Compound & Symmetry & Method & Average volume per atom [A^3/atom] & measured \\
\hline
WZ indium(III) phosphide & - & SOGGA & 25 & InP (F-43m): volume = 25.03 Å³/atom (diffraction) \\
TiSn$_{2}$Se$_{6}$ & C2/m, monoclinic & r2SCAN+D3(BJ) & 25 & - \\
Ti$_{6}$P$_{2}$O & C2/m, monoclinic & WC & 14 & - \\
Pt$_{2}$Fe$_{2}$NiSi$_{2}$ & Cm, monoclinic & HSE06 & 13 & - \\
chalcopyrite MgSnAs$_{2}$ & - & PET-OMAD-S (machine-learned potential) & 28 & - \\
LaScNiP$_{2}$ & P6$_{3}$mc, hexagonal & r2SCAN & 19 & - \\
Ti$_{2}$Pt$_{3}$Se$_{10}$ & C2/m, monoclinic & rVV10 & 22 & - \\
FePt2Au & R-3m & r2SCAN & 15 & - \\